DFT results

Q: What does PBEsol give for the (110) surface of tetragonal TiReFeCo [P4mm] (8.3 Å thin film) (remark: doubtful)?
A: The work function φ is 4.58 eV.

Q: What does PBE give for the (100) surface of α-tungsten diphosphide (7.4 Å thin film)?
A: The work function φ is 4.71 eV.

Q: What does AM05 give for the (100) surface of LaNi2Ge2 [I4/mmm] (8.3 Å film)?
A: The work function φ is 3.62 eV.

Q: What does r²SCAN give for a sheet of 2H-TaS2 [P63/mmc] (3 layers)?
A: The work function φ is 6.08 eV.
When TaS2 (P63/mmc) is measured, the work function is 5.6 eV.

Q: What does PBE give for the (101) surface of tetragonal dicobalt boride [I4/mcm] (4.8 Å thin film)?
A: The work function φ is 4.73 eV.

Q: What does PBE give for the (110) surface of rutile-type tungsten(IV) oxide (7.0 Å thin film)?
A: The work function φ is 5.50 eV.
Experiment gives WO2 (P21/c) a work function of 4.95 eV.

Q: What does LDA give for the (10-10) surface of rhombohedral YTaC2 [R-3m] (3.8 Å thin film)?
A: The work function φ is 3.57 eV.

Task: estimate the PBE result for a Cd atom occupying a Bi lattice site (site 2 of 2) in a sheet of ScBi2SbTe6 (1/4 substitution) (remark: doubtful).
Answer: work function φ 5.01 eV